According to LDA, alpha-PbO (P4/nmm, No. 129) (-1.5% biaxial strain in (001), no Poisson relaxation) has a calculated lowest direct bandgap of 2.019 eV. Measurements on unstrained PbO (P4/nmm) find a smallest direct gap of 2.84 eV (300 K, optical absorption).